When Ca3MoO6 [C2/m, monoclinic] is calculated with DFT (r2SCAN), the volume is 13.1 Å³/atom.

When W3MoSe8 [P-6m2, hexagonal] is calculated with rev-vdW-DF2, the volume is 20.6 Å³/atom.

We ran EAM (force field) on Ag3Cu5 [P2/m, monoclinic] (+1.5% biaxial strain parallel to (001)) and found that its volume is 14.3 Å³/atom.

When wurtzite ZnS [P63mc] (started as wurtzite) is calculated with optPBE-vdW, the volume is 20.5 Å³/atom. Experiment gives it a volume of 19.81 Å³/atom (diffraction).